First-principles data

[r2SCAN+rVV10] Ti6Ga2O (P-3m1), partner: Zn(0001), face: (0 0 1): r2SCAN+rVV10 work of adhesion Wad with Zn(0001) = 2.54 J m⁻², wetting ratio with the zinc (0001) surface calculated using r2SCAN with the rVV10 van der Waals correction = 2.135
[r2SCAN+rVV10 with HSE06 band edges] P-4m2 InGaP2(112) [zincblende (110)] on R-3m RbDyO2(10-11) (remark: 4f levels left out): valence band offset ΔEv (positive if lower in RbDyO2) = 1.59 eV, conduction band offset ΔEc (positive if lower in RbDyO2) = -1.67 eV
[r2SCAN+rVV10] film of cubic lead sulfide (100) on cubic scandium nitride (100): W_sep = 0.614 J m⁻², shortest interfacial contact distance = 2.69 Å, interfacial dipole = 0.204 eV
[r2SCAN+rVV10] nickel ditelluride/hafnium diselenide monolayer junction: ideal work of separation (unrelaxed) = 0.296 J m⁻², interfacial separation d_int = 3.34 Å, work function Φ of the contact = 4.65 eV, vacuum level with the sheet relative to that without it = 0.351 eV
[r2SCAN+rVV10] film of cubic Pd3Sn(100) on orthorhombic PdP2O6(210): shortest interfacial contact distance = 2.31 Å, interfacial dipole = -2.37 eV
[r2SCAN+rVV10] film of orthorhombic platinum monogermanide (101) on orthorhombic platinum silicide (101), coincidence cell 3: W_sep = 3.26 J m⁻², shortest interfacial contact distance = 2.40 Å, work function difference (PtGe minus PtSi) = -0.123 eV
[r2SCAN+rVV10] Fm-3m Pt(111) on P6/mmm AlB2(10-11): W_sep = 4.12 J m⁻², shortest interfacial contact distance = 2.08 Å, work function difference (Pt minus AlB2) = 1.31 eV
[r2SCAN with HSE06 band edges] a-ZrO2 with a Co3Be overlayer (remark: a learned potential made the glass; doubtful): φBp = 3.72 eV
[r2SCAN+rVV10 with HSE06 band edges] Fm-3m Al(100) on P63mc InN(10-10) (remark: this method failed a lab check: a barrier's change between two metals on one substrate): φBn = -0.811 eV, φBp = 1.50 eV
[r2SCAN+rVV10 with HSE06 band edges] hexagonal LaGa2(10-12)/orthorhombic gadolinium aluminate (100) interface (remark: this method failed a lab check: a barrier's change between two metals on one substrate; 4f levels left out): φBn = 2.31 eV, φBp = 4.52 eV
[r2SCAN+rVV10] film of cubic niobium nitride (100) on chalcopyrite-type CuPN2(101) (remark: this method failed a lab check: work of separation): W_sep = 2.23 J m⁻²
[r2SCAN+rVV10 with HSE06 band edges] B2 PrCd(111)/cubic SiC2N4(111) interface (remark: this method failed a lab check: a barrier's change between two metals on one substrate; 4f levels left out): φBn = 1.53 eV, φBp = 4.03 eV
[r2SCAN+rVV10 with HSE06 band edges] orthorhombic magnesium dititanate (110) on a 4H silicon carbide (11-20) substrate: valence band offset ΔEv (positive if lower in SiC) = -2.64 eV, conduction band offset ΔEc (positive if lower in SiC) = -1.33 eV
[r2SCAN+rVV10 with HSE06 band edges] rhombohedral IGZO(11-20) on a trirutile zinc antimonate (101) substrate: valence band offset ΔEv (positive if lower in ZnSb2O6) = 1.01 eV, conduction band offset ΔEc (positive if lower in ZnSb2O6) = 1.19 eV
[r2SCAN+rVV10] film of hexagonal niobium gallium carbide (0001) on cubic strontium chloride (111) (remark: this method failed a lab check: work of separation): W_sep = 0.935 J m⁻²
[HSE06 with spin–orbit coupling] Ge0.875Sn0.125/Si0.1875Ge0.8125 on Si0.5Ge0.5(001): conduction band offset ΔEc (positive if lower in Ge0.875Sn0.125) = 0.0656 eV, valence band offset ΔEv (positive if lower in Si0.1875Ge0.8125) = 0.453 eV, calculated band gap of Si0.1875Ge0.8125 = 0.812 eV
[r2SCAN+rVV10] film of monoclinic SrBiO3(011) on hexagonal molybdenum ditelluride (0001): W_sep = 0.285 J m⁻², shortest interfacial contact distance = 3.39 Å, interfacial dipole = -0.182 eV
[r²SCAN] Ga2GeO5 (Pnnm), (110) facet: ionization potential (IP) = 7.91 eV
[r2SCAN+rVV10 with HSE06 band edges] rhombohedral barium hexafluorogermanate (11-20) on a cubic strontium fluoride (111) substrate: valence band offset ΔEv (positive if lower in SrF2) = -1.02 eV, conduction band offset ΔEc (positive if lower in SrF2) = -1.53 eV
[HSE06 with spin–orbit coupling] Si0.125Ge0.875/Ge0.9375Sn0.0625 on Si0.5Ge0.5(110): conduction band offset ΔEc (positive if lower in Si0.125Ge0.875) = -0.205 eV, valence band offset ΔEv (positive if lower in Ge0.9375Sn0.0625) = -0.268 eV, calculated band gap of Si0.125Ge0.875 = 0.736 eV, calculated band gap of Ge0.9375Sn0.0625 = 0.263 eV
[r2SCAN+rVV10] I4/mcm Zr2Ni(101) on I4/mmm MoSi2(101): W_sep = 4.19 J m⁻², shortest interfacial contact distance = 2.28 Å, work function difference (Zr2Ni minus MoSi2) = -1.52 eV
[r²SCAN] chalcopyrite InCuTe2: bulk modulus B0 = 49 GPa; vs experiment: bulk modulus 36 GPa
[r2SCAN+rVV10] film of orthorhombic chromium sulfide bromide (001) on monoclinic alumina(100): W_sep = 0.242 J m⁻², shortest interfacial contact distance = 3.39 Å, interfacial dipole = -0.128 eV
[r2SCAN+rVV10 with HSE06 band edges] C2/m CuAl(001) on C2/m Ga4GeO8(001) (remark: this method failed a lab check: a barrier's change between two metals on one substrate): φBn = 0.467 eV, φBp = 3.78 eV
[r2SCAN with HSE06 band edges] Co on amorphous ZrO2 (remark: a learned potential made the glass; doubtful): φBp = 3.54 eV
[r2SCAN+rVV10] film of tetragonal tin(101) on hexagonal lanthanum(0001), coincidence cell 2: W_sep = 2.06 J m⁻², shortest interfacial contact distance = 3.18 Å, work function difference (Sn minus La) = 1.08 eV
[r²SCAN] NiNdGe3 (Cmmm): formation energy = -0.63 eV/atom
[r2SCAN+rVV10] film of tetragonal lutetium orthovanadate (100) on orthorhombic Ag2GeS3(100): W_sep = 0.309 J m⁻², shortest interfacial contact distance = 2.51 Å, interfacial dipole = -0.191 eV
[r2SCAN+rVV10] film of B2 NdZn(100) on orthorhombic bismuth sulfide (100): shortest interfacial contact distance = 2.25 Å, interfacial dipole = 0.0890 eV
[r2SCAN+rVV10] film of marcasite-type nickel diantimonide (101) on tetragonal Ba2ZnN2(001) (remark: this method failed a lab check: work of separation): W_sep = 0.816 J m⁻²
[r2SCAN+rVV10] film of rhombohedral CuRhO2(01-12) on defect chalcopyrite zinc aluminum telluride (100), coincidence cell 2: W_sep = 0.434 J m⁻², shortest interfacial contact distance = 2.44 Å, interfacial dipole = -0.536 eV
[r2SCAN+rVV10] film of trigonal Ti3O(0001) on cubic magnesium sulfide (100): shortest interfacial contact distance = 2.63 Å, interfacial dipole = 2.46 eV